Computed values

According to r2SCAN, fluorite-type CoSi2 in Fm-3m has a cell volume per atom of 12.5 A^3/atom. In experiments on CoSi2 (Fm-3m), the volume is 12.87 Å³/atom (diffraction).

At the r2SCAN level, NaMnAs in P4/nmm, no. 129 shows a net spin moment of 0.00 μB per atom.

According to PBE+U, NaV4O10 in C2/m has a net spin moment of 0.07 μB per atom.

According to PBE, VAl in P4/mmm (on the lattice of TiAl) has an avg. NN distance rNN of 2.825 Å and a mean bond length between the V site and its 12 nearest neighbours of 2.842 Å.

According to PBEsol, CoNiAl3 in R3m, no. 160 (-3% biaxial strain parallel to (0001), zero out-of-plane strain) has an avg. NN distance rNN of 2.458 Å, a shortest Co–neighbor distance in the first coordination shell of 2.410 Å and a longest center-to-vertex distance in the Co coordination polyhedron of 2.645 Å.

At the LDA level, 1T-tin(IV) selenide in P-3m1, no. 164 (uniaxial strain ε = +1% along [11-20]) shows a cell volume per atom of 24.6 A^3/atom. Experimentally, unstrained SnSe2 (P-3m1) has a volume of 25.74 Å³/atom (diffraction).

According to RPBE+D3, CuAu-ordered GaAs0.5Sb0.5 in P-4m2, no. 115 has a lowest q = 0 optical phonon frequency ν_opt (minus sign if imaginary) of 58.42 cm-1.

At the HSE06 level, niobium dioxide (NbO2) in P4_2/mnm, no. 136 (lattice fixed to that of RuO2) shows a calculated band gap of 0.00 eV. In experiments on unstrained NbO2 (I41/a), the band gap is 0.88 eV.

According to HSE06@PBE, WMoS2Se2 in P3m1, no. 156 has a calculated minimum direct band gap of 1.672 eV. When WMoS2Se2 (alloy, P63/mmc) is measured, the optical gap is 1.74 eV (nanostructure, UV-Vis absorbance).

According to PET-OMat-S (machine-learned potential), ordered Sc0.5In0.5N in R-3m, no. 166 (+3.6% (0001) biaxial strain) has a lowest q = 0 optical phonon frequency ν_opt (minus sign if imaginary) of 116.8 cm-1.

According to PBE, AgSn2 in P6/mmm (at 6 GPa) has an electronic DOS in a window of about ±0.2 eV centered on the Fermi energy of 0.388 states/eV per atom.

According to PBEsol, ZrWN2 in P-3m1, no. 164 has a cell volume per atom of 10.9 A^3/atom.

According to PBEsol, Sr2RuSnO6 in C2/m (-0.5% uniaxial strain along [100]) has a unit cell dimension a of 9.674 Å, a cell parameter along the b axis of 5.610 Å, a c-axis lattice parameter of 5.705 Å, a crystallographic density Dx of 6.441 g/cm³, an avg. NN distance rNN of 2.092 Å and a shortest Sn–neighbor distance in the first coordination shell of 2.053 Å.

At the PET-MAD-S 1.6 (machine-learned potential) level, Cs2SnGeCl6 in P4/mmm, no. 123 shows a bulk modulus B0 of 26 GPa.

At the r2SCAN level, Cd5S2SeTe2 in R3m shows a calculated minimum direct band gap of 0.449 eV.

According to r2SCAN, Ta2AlN3 in Immm, no. 71 (at p = 8 GPa) has an electronic DOS in a window of about ±0.2 eV centered on the Fermi energy of 0.246 states/eV per atom.

According to PBEsol, a two-dimensional crystal of Bi3SbTe6 has an electron affinity of 4.40 eV.

At the PBE level, LaFePtGe2 in I-4m2 shows a unit cell dimension a of 4.322 Å, a c-axis lattice parameter of 10.24 Å, a crystallographic density Dx of 9.286 g/cm³, an avg. NN distance rNN of 2.660 Å, a shortest Ge–neighbor distance in the first coordination shell of 2.493 Å and a longest center-to-vertex distance in the Ge coordination polyhedron of 2.637 Å.

According to PBE, ordered CrSe0.5Te0.5 in P-3m1, no. 164 has a maximum local spin moment of 3.451 μ_B.

At the PBEsol level, Ba2BiVO6 in P4/mmm, no. 123 shows a cell volume per atom of 14.6 A^3/atom.

At the PBEsol level, LiBiHfTiO6 in F-43m, no. 216 shows a lowest q = 0 optical phonon frequency ν_opt (minus sign if imaginary) of -273.8 cm-1.

At the AM05 level, CsPbBr2Cl in P4/mmm, no. 123 (-2% (110) biaxial strain) shows a calculated band gap of 1.38 eV. In experiments on unstrained CsPbBr2Cl (alloy, Pnma), the band gap is 2.59 eV.

At the PBE level, Li4NH in I41/a (+2% biaxial strain in the (100) plane, other dimensions held) shows a conduction-band effective mass of 0.49 m_e.

At the PBE0 level, In3GaTeSe3 in P3m1, no. 156 shows a calculated minimum direct band gap of 1.647 eV.